Computed values

- tetragonal NaBaInP2 [#115]: DFT-LDA energy of formation -0.23 eV per atom
- monoclinic ordered Mg0.5Zn0.5Cl2 [#12]: DFT-LDA (remark: doubtful: it includes the strain energy of another functional's geometry) energy of formation -1.67 eV per atom
- trigonal ordered CdSe0.5Te0.5 [#156]: PET-OMat-S (machine-learned potential) energy of formation -0.53 eV per atom
- cubic Cd3P2 (cadmium phosphide) [#224]: PBE+rVV10L energy of formation 0.16 eV per atom [experiment: Cd3P2 (P42/nmc): formation enthalpy = -27.4 kcal/mol, or -0.238 eV/atom (298 K)]
- rhombohedral GaAlS3 [#155]: DFT-LDA energy of formation -0.97 eV per atom
- CoAuSb4 [C2/m]: DFT-LDA (remark: doubtful: it includes the strain energy of another functional's geometry) energy of formation 0.12 eV per atom
- trigonal Zr3S2Se4 [#164]: DFT-LDA (remark: doubtful: it includes the strain energy of another functional's geometry) energy of formation -1.45 eV per atom
- tetragonal Gd2Ag2Pb [#127]: PBE+U energy of formation -0.34 eV per atom
- Ga4AlAsPSb3 [P1], P1 order with 60% unlike pairs: DFT (PBE) energy of formation -0.23 eV per atom
- cubic ordered Hf0.75Zr0.25N [#221]: MACE-MPA-0 (machine-learned potential) energy of formation -1.80 eV per atom
- Ba2LaTi3O8 [P4/mmm]: DFT (PBE) energy of formation -3.04 eV per atom
- tetragonal PdMnSb [#119]: DFT (PBEsol) (remark: not the ground state) energy of formation -0.16 eV per atom
- vacancy-ordered double perovskite potassium hexabromostannate [#225]: PW91 (remark: doubtful: it includes the strain energy of another functional's geometry) energy of formation -1.29 eV per atom [experiment: K2SnBr6 (P21/c): formation enthalpy = -1214 kJ/mol (at 298 K, by solution calorimetry)]
- tetragonal TiTaCN [#123]: LAK energy of formation -1.12 eV per atom
- tetragonal CsTlF2 [#123]: PET-MAD-S 1.6 (machine-learned potential) energy of formation -2.34 eV per atom
- rhombohedral Sr3MgPtO6 [#167]: MS2 (remark: doubtful: it includes the strain energy of another functional's geometry) energy of formation -2.31 eV per atom
- tetragonal Ca2TiNbO6 [#123]: DFT-LDA (remark: doubtful: it includes the strain energy of another functional's geometry) energy of formation -3.32 eV per atom
- tetragonal Cd3ZnS2Se2 [#139]: DFT (PBE) energy of formation -0.45 eV per atom
- rhombohedral CuSbSe2 (copper antimony diselenide) [#160]: PBE+D3 (remark: doubtful: it includes the strain energy of another functional's geometry) energy of formation 0.02 eV per atom [experiment: CuSbSe2 (Pnma): formation enthalpy = -98.4 kJ/mol, or -0.255 eV per atom (at 298 K, by electromotive force measurements)]
- Ca4Ni5As5 [Cmcm]: DFT (PBE) energy of formation -0.74 eV per atom
- GaB2N2Sb [P3m1]: DFT (PBEsol) energy of formation 0.26 eV per atom
- hexagonal LaPdIn [#189]: DFT (r2SCAN) energy of formation -0.89 eV per atom
- Fe2ZnB2 [Cmmm]: DFT (PBE) energy of formation -0.23 eV per atom
- rhombohedral MnCo3PbGe3 [#146]: MACE-MPA-0 (machine-learned potential) energy of formation 0.05 eV per atom